Simulation summary

rev-vdW-DF2 gives Ca2SbI (space group I4_1/amd, no. 141) a computed bandgap of 1.12 eV. r²SCAN+rVV10 predicts that Ca2Yb2Sb2Te (space group P2_12_12_1, no. 19) has a computed bandgap of 0.46 eV. r²SCAN+rVV10 gives CuTe2I (space group P2_1/c, no. 14) a computed bandgap of 0.88 eV. Experiment gives it an optical gap of 1.2 eV (single crystal, 298 K, spectral reflectance). r2SCAN predicts that indium tantalum sulfide (InTaS2) (space group P-6m2, no. 187) has a computed bandgap of 0.00 eV. DD-r²SCANH with spin-orbit coupling predicts that caesium iodate (space group Pmn2_1, no. 31) has a computed bandgap of 5.19 eV. When CsIO3 (R3m) is measured, the band gap is 4.2 eV (powder). optB86b-vdW gives Hg3GeF6 (space group R-3) a computed bandgap of 2.18 eV. r2SCAN predicts that CsRbCoH5 (space group Ama2) has a computed bandgap of 1.51 eV. HSE06 gives RaTeI (space group P4bm, no. 100) a computed bandgap of 1.44 eV.